Simulation summary

When antifluorite beryllium carbide is calculated with PET-MAD-S 1.6 (machine-learned potential), the atomic volume is 6.7 Å³/atom. In experiments on it, the volume is 6.77 Å³/atom (diffraction).